Calculated properties

Crystal & Symmetry & Method & Result & measured \\
\hline
tetragonal Rb2LiGaF6 & P4/mmm, #123 & r2SCAN & optical dielectric constant 2.17; wavenumber of the lowest optical phonon at the Γ point -31 1/cm; highest zone-centre vibrational frequency including the LO shift 555 1/cm & - \\
tetragonal CeThRh2Sb2 & P-4m2, #115 & HSE06 & calculated band gap Eg 0.81 eV & - \\
LuPdAu & I4mm & r2SCAN & magnetic moment 0.00 Bohr magnetons per atom & - \\
trigonal RbSnVO4 & P3, #143 & r2SCAN+rVV10 & magnetic moment 0.00 Bohr magnetons per atom & - \\
orthorhombic sodium stannite & P212121, #19 & r2SCAN+rVV10 with independent particles and HSE06's gap & high-frequency dielectric constant ε∞ in the independent-particle approximation 4.07; Abbe coefficient 9.2; polarization anisotropy of the absorption onset 0.14 eV; photovoltaic efficiency limit for an absorber thickness of 500 nm 2.6 %; absorption coefficient at 589 nm 0.00 per μm & - \\
trigonal lithium calcium hexafluoroaluminate & P-31c, #163 & r2SCAN & calculated direct band gap 8.85 eV & optical gap = 11.07 eV (VUV absorption edge at 112 nm) \\
RbCd2As2H & I4mm & r2SCAN & average volume per atom 25.1 A^3/atom & - \\
monoclinic Mn2ZnAs2 & Cm, #8 & HSE06 & calculated band gap Eg 0.90 eV & - \\
triclinic LuInGa2O6 & P-1, #2 & r2SCAN & ε_elec from r2SCAN 3.77 & - \\
CsLuO2 & R3 & r2SCAN & E_hull (compound itself excluded from the hull) 79 meV per atom & - \\
CsCdP & P63/mmc & HSE06 & calculated band gap Eg 0.96 eV & - \\
monoclinic K5As4 & C2/m, #12 & r2SCAN & theoretical density 2.84 g/cm^3; E_hull (compound itself excluded from the hull) -12 meV per atom; cohesive energy 2.33 eV atom⁻¹; electronic density of states at the Fermi level N(EF) 0.20 per eV per atom & - \\
tetragonal CaNi2B2N & I4/mmm, #139 & r2SCAN & highest Γ-point phonon frequency without LO–TO splitting 1219 1/cm; lowest optic-mode frequency ω_opt,min 195 1/cm; phonon ω_rms 484 1/cm & - \\
trigonal PtSeS & P3m1, #156 & r2SCAN+rVV10 & magnetic moment 0.00 Bohr magnetons per atom & - \\
Na2Ge2Se5 & Cmcm & r2SCAN+rVV10 & average volume per atom 27.2 A^3/atom & volume = 27.66 Å³/atom (diffraction) \\
monoclinic K3SnS3 & C2/m, #12 & r2SCAN+rVV10 & average volume per atom 30.2 A^3/atom & - \\
LiZnGa & Pnma & r2SCAN & solar absorptance αs (flat surface) 34 %; negative of the ratio of the real to the imaginary part of the permittivity at 250 nm 2.05; reflectance (250 nm) 76 %; T_vis (daylight, 10 nm thick film) 16 %; variation of reflectance R with polarisation at 250 nm 7 points & - \\
tetragonal Sc5Tl3 & I4/mcm, #140 & r2SCAN, from the Fermi surface & ⟨ωp⟩ 1.71 eV & - \\
orthorhombic FeRhIr4 & Cmmm, #65 & r2SCAN & largest local moment 3.23 μB; μ_0M_s 0.00 T; absolute value of the spin polarization at EF 0.0 %; energy by which FM order is favored over the best competing order -77 meV per magnetic atom & - \\
PbThF6 & P-6m2 & r2SCAN+rVV10 & average volume per atom 14.0 A^3/atom & - \\
Na3YF6 & Fm-3m & HSE06 & calculated direct band gap 7.34 eV & - \\
cubic AcI & Fm-3m, #225 & r2SCAN & ΔEf -0.92 eV atom⁻¹ & - \\
cubic Ba4HfSn3O12 & Im-3m, #229 & r2SCAN, averaged at 300 K & average hole effective mass 2.01 m_0 & - \\
β-gold monoselenide & - & r2SCAN & current spin polarization (I_maj − I_min)/(I_maj + I_min) 0.0 %; smallest unscreened plasma frequency for any polarisation direction 0.76 eV; maximum ωp along any direction with the r2SCAN meta-GGA 1.65 eV; ρλ product 120.0 10⁻¹⁶ Ω m²; minimum ρλ over the transport axes 88.2 10⁻¹⁶ Ω m²; product of bulk resistivity and mean free path along the least favourable axis 283.1 10⁻¹⁶ Ω m² & - \\